* InScCS in P2/m: PET-MAD-S 1.6 (machine-learned potential) shear modulus (Hill average) 74.07 GPa, Young's modulus (Hill average) 183.9 GPa, Poisson's ratio (Hill average) 0.241, longitudinal speed of sound in a polycrystal 6.405 km/s, transverse speed of sound in a polycrystal 3.740 km/s, elastic Debye temperature 490.3 K
* ordered CuGaS0.5Se1.5 in P1: GGA-PBEsol (remark: doubtful: the gap is so narrow that the bands may be inverted) hole mass (harmonic mean over directions) 0.138 m_e
* Pt2LaSbAs in P4/nmm: r²SCAN+SOC formation energy -1.0 eV/atom
* InAl6P2As5 in Imm2: GGA-PBEsol (remark: doubtful) electron effective mass 0.35 m_e
* Ar in P6_3/mmc, at a pressure of 8 GPa: r²SCAN+D3(BJ) theoretical smallest direct gap 10.57 eV [experiment: Ar (Fm-3m) at ambient pressure: band gap = 14.15 eV]
* Zn5PbSe2Te4 in P3m1, at the lattice parameters of HgZn5Se2Te4: HSE theoretical band gap 1.3 eV
* GaPd2Ti2Sb in Ama2, at a pressure of 10 GPa: B3PW91 theoretical band gap 1.4 eV
* PtSnSSe3 in Pm: r²SCAN (remark: doubtful: it includes the strain energy of another functional's geometry) formation energy -0.5 eV/atom
* C8H10P2 in P2_1/c, at a pressure of 1 GPa: r²SCAN+D3(BJ)-ATM volume 10 Å³/atom
* FeAg2CuO4 in P2/m: r²SCAN volume 12 Å³/atom
* HfSiO4 in Cmmm, biaxially strained by +2.4% in the (010) plane: r²SCAN electron effective mass 0.50 m_e
* CrTiP in P-62m, +2.4% biaxial strain parallel to (0001), zero out-of-plane strain: PBEsol+DMFT theoretical band gap 0.0 eV